Computed values

Formula  Space group  System  expt.  Method  Remark  Result
As₄Ca₄Hf  R-3m, no. 166  -  -  DFT (r2SCAN)  -  V/N 26.2 Å³/atom
zircon-type AsO₄Sc  -  -  -  DFT (r2SCAN)  -  heat of formation -2.47 eV atom⁻¹
Mg₂O₄Si  Cmc2₁, no. 36  -  Mg2O4Si (Pnma): formation enthalpy -2177 kJ/mol (298 K, Kubaschewski's thermochemical tables)  DFT (r2SCAN)  -  heat of formation -2.87 eV atom⁻¹
Al₃Ge₃Ni  Pmm2, no. 25  -  -  DFT (r2SCAN)  -  density 4.69 g/cc; formation energy with respect to competing phases 46 meV per atom; E_coh 4.06 eV atom⁻¹; DOS at E_F 0.22 per eV per atom
Pt₉Si  Cmcm, no. 63  -  -  DFT (r2SCAN)  -  heat of formation -0.23 eV atom⁻¹
NiZrWN4  P1  -  -  DFT (r2SCAN)  -  net spin moment 0.00 μB per atom
Mg3Ga2O4  P-3m1  -  -  DFT (r2SCAN)  -  density 4.38 g/cc; formation energy with respect to competing phases 177 meV per atom; E_coh 4.67 eV atom⁻¹; DOS at E_F 0.12 per eV per atom
HBO2  P212121  -  HBO2 (P21/c): volume 8.88 Å³/atom (diffraction)  the RPA on the volume (on r2SCAN's orbitals)  -  V_0 (RPA) 7.01 Å³/atom
TiTa2O7  Cm  -  -  r2SCAN+rVV10  -  V/N 13.2 Å³/atom
Ni5Fe6TiO16  P2/m  -  -  r2SCAN+U  -  net spin moment 0.00 μB per atom
Sc₂Te₃  P2₁/m, no. 11  -  -  r2SCAN+rVV10  -  calculated electronic band gap 0.32 eV
Al₄Nb₃O₁₆Ta  P2, no. 3  -  -  DFT (r2SCAN)  -  shear elastic modulus 124.1 GPa
Cu3SiO3  Pmma  -  -  DFT (r2SCAN)  -  heat of formation -1.31 eV atom⁻¹
NaNbO₃  R3c, no. 161  -  NaNbO3 (orthorhombic, Pbcm): density 4.55 g/cm³  DFT (r2SCAN)  -  density 4.55 g/cc; formation energy with respect to competing phases -51 meV per atom; E_coh 5.95 eV atom⁻¹
Ca2MgMn2P2O2  I4/mmm  (105) surface  -  DFT (r2SCAN)  perhaps lowered by a distortion  surface energy 1.25 J m⁻²
Cd₃O₆Rh  R-3, no. 148  -  -  DFT (r2SCAN)  -  heat of formation -0.94 eV atom⁻¹
NbO₄W  P2/c, no. 13  -  -  r2SCAN+U  -  shear elastic modulus 56 GPa; tensile modulus 155 GPa
Au₂CCr₂  P-3m1, no. 164  -  -  DFT (r2SCAN)  -  shear elastic modulus 47 GPa; tensile modulus 128 GPa
AlCo₄Mn₃  Im-3m, no. 229  -  -  DFT (r2SCAN)  -  B_0 202 GPa
CdI2-type S₂Si  P-3m1, no. 164  -  S2Si (Ibam): density 2020 kg/m³, or 2.02 g/cm³ (298 K), cohesive energy 4.21 eV per atom (heats of formation)  r2SCAN+rVV10  -  density 2.79 g/cc; formation energy with respect to competing phases 98 meV per atom; E_coh 4.31 eV atom⁻¹
Cu₂FeS₃  Imm2, no. 44  -  -  DFT (r2SCAN)  -  maximum on-site magnetic moment 3.33 μ_B; magnetisation μ_0M 0.00 T; absolute DOS spin polarization at E_F 0.00 %; energetic preference for ferromagnetism over the lowest-lying alternative ordering -39 meV per magnetic atom
SrIrO4  Pbcn  -  -  DFT (r2SCAN)  -  density 6.31 g/cc; formation energy with respect to competing phases -11 meV per atom; E_coh 5.03 eV atom⁻¹
La₂NbO₄  Ama2, no. 40  -  -  DFT (r2SCAN)  -  heat of formation -3.22 eV atom⁻¹
Ba₂O₃Sn  P6₃/mcm, no. 193  -  -  DFT (r2SCAN)  -  density 6.01 g/cc; formation energy with respect to competing phases 273 meV per atom; E_coh 4.82 eV atom⁻¹
Mg2(CH2O2N)(BO3)  C2  -  -  hybrid DFT (HSE06)  -  calculated electronic band gap 6.53 eV
CaSbSi₂  P4/nmm, no. 129  -  -  DFT (r2SCAN)  -  heat of formation -0.26 eV atom⁻¹
CoHfS3  C2/m  -  -  r2SCAN+rVV10  -  V/N 20.6 Å³/atom
Ag₃O₄V  Cc, no. 9  -  -  HSEsol  -  heat of formation -1.11 eV atom⁻¹
CrFeNiO₄  Imma, no. 74  start: r²SCAN  -  spin-polarised G₀W₀@r2SCAN (with PBEsol+U's spin-orbit coupling added)  -  r2SCAN+G0W0 band gap with SOC 2.23 eV; exchange splitting of the conduction band edge from G0W0 on top of r2SCAN including spin-orbit coupling 1.16 eV; position of the lowest empty d state relative to the CBM from r²SCAN-based G₀W₀ with spin-orbit coupling 0.00 eV
Mo₂S₅  P1, no. 1  -  -  r2SCAN+rVV10  -  calculated electronic band gap 1.10 eV
CrHf₇N₄  Pm, no. 6  -  -  DFT (PBEsol)  -  density 13.15 g/cc; formation energy with respect to competing phases 146 meV per atom; DOS at E_F 0.49 per eV per atom
O₄SeSn₂  P2₁/c, no. 14  -  -  r2SCAN+rVV10  -  heat of formation -1.58 eV atom⁻¹